HfSn2SiO8 [C2/m] / DFT-LDA (remark: doubtful: it includes the strain energy of another functional's geometry) / formation enthalpy -2.6 eV/atom
Cd4MgAgLa [P4/mmm] / HSE06 hybrid DFT / bulk modulus B_0 47 GPa
fluorite calcium fluoride, +2.25% shear, axes [110] and [001] / HSE06 hybrid DFT / calculated minimum vertical band gap 9.568 eV / strain energy 0.750 meV/atom / σ_shear 0.725 GPa [measured: unstrained CaF2 (Fm-3m): smallest direct gap = 12.1 eV (far-UV reflectance)]
AlTi3B4 [Pmmm] / PET-OMAD-S (machine-learned potential) / shear modulus (VRH average) 165.8 GPa / isotropic Young's modulus in the Voigt–Reuss–Hill (VRH) scheme 382.9 GPa / VRH Poisson's ratio 0.155 / longitudinal sound velocity v_l (polycrystalline) 9.600 km s⁻¹ / v_t (polycrystal) 6.136 km s⁻¹ / Debye temperature from elastic constants 929.3 K
Ba2LuWO6 [C2/m] / DFT (PBEsol) / lowest Γ-point phonon frequency excluding acoustic modes (imaginary reported as negative) 79.46 1/cm
Ga2PtSr [R-3m] / DFT (PBEsol) / formation enthalpy -0.7 eV/atom
ordered In0.25Ga0.75Te0.75Se0.25 [P3m1], (0001) plane strained biaxially by -1.5% / r2SCAN+rVV10 / calculated band-gap energy 0.8 eV
ordered Cd0.25Hg0.75Se0.25S0.5Te0.25 [Cm] / r2SCAN meta-GGA / formation enthalpy -0.3 eV/atom
Rb2GeF4Br2 [I4/mmm], (100) plane strained biaxially by +2.25%, remaining dimensions unchanged / r2SCAN meta-GGA / lowest Γ-point phonon frequency excluding acoustic modes (imaginary reported as negative) 42.22 1/cm / direction-averaged optical dielectric constant 2.204 / orientationally averaged refractive index in the long-wavelength limit 1.484
CuLaO2 [C2/m] / r2SCANh / calculated band-gap energy 3.6 eV
ordered Cd0.75Hg0.25S0.75Te0.25 [Pmm2] / PET-MAD-S 1.6 (machine-learned potential) / lowest Γ-point phonon frequency excluding acoustic modes (imaginary reported as negative) 24.92 1/cm
ZnSnS2 [R3m] / r2SCAN+rVV10 / calculated minimum vertical band gap 1.452 eV
SrPt2Hg3 [P6/mmm], +1.12% shear strain between [0001] and [11-20] / MACE-MPA-0 (machine-learned potential) (remark: without LO-TO splitting) / ω_max(Γ) 147 1/cm
Ir9FeCr2 [P-3m1] / PBEsol+SOC (remark: doubtful: it includes the strain energy of another functional's geometry) / energy relative to the composition-weighted average of FeIr3 and CrIr3 in their Pm-3m forms -3.492 meV/atom
RhRuBa2Ge2 [P-4m2], -0.5% [100] uniaxial strain / DFT (PBEsol) / cell parameter along the c axis 8.340 angstrom / mass per unit volume 6.771 g/cm³ / mean NN distance 2.744 angstrom / min. Ru–1NN distance 2.460 angstrom / distance from Ru to its farthest first-shell neighbor 2.467 angstrom / mean strain normal to the load axis 0.280 %
CuPdRhTi [Pmmm] / vdW-DF3-opt1 / calculated band-gap energy 0.0 eV
VNiSi [P63/mmc] / DFT (PBEsol) / mass per unit volume 6.510 g/cm³ / mean NN distance 2.387 angstrom / lattice parameter along the a axis 3.955 angstrom / cell parameter along the c axis 5.186 angstrom / mean V-site bond distance (CN = 14) 2.621 angstrom
Cu2SiS3 [Cmc21], (010) plane strained biaxially by +1.5% / DFT (PBEsol) / strain energy 3.917 meV/atom / average of the two in-plane principal stresses (tension taken as positive) 2.430 GPa
AlGaHgS3Se [P1] / MS2 / direction-averaged hole mass m_h (harmonic mean) 0.473 m_e
ZnN6 [P21/c] / DD-r2SCANH / calculated minimum vertical band gap 7.014 eV
In3AlN3As [Cm] / HSE06 hybrid DFT / mass per unit volume 6.139 g/cm³ / mean NN distance 2.071 angstrom / lattice parameter along the a axis 7.372 angstrom / b-axis lattice constant 7.223 angstrom / cell parameter along the c axis 6.060 angstrom / conventional unit-cell parameter β 125.0 deg
cubic hafnium dioxide / WC / cell volume per atom 11 Å³ per atom [measured: volume = 11.15 Å³/atom (diffraction)]
ordered InP0.6As0.2Sb0.2 [Cm], (001) plane strained biaxially by +1.5% / r2SCAN meta-GGA / lowest Γ-point phonon frequency excluding acoustic modes (imaginary reported as negative) 45.38 1/cm
Sr2LaTaSe6 [R-3] / r2SCAN meta-GGA / mass per unit volume 5.345 g/cm³ / mean NN distance 2.724 angstrom / lattice parameter along the a axis 7.603 angstrom / cell parameter along the c axis 18.04 angstrom / mean Sr-site bond distance (CN = 6) 3.158 angstrom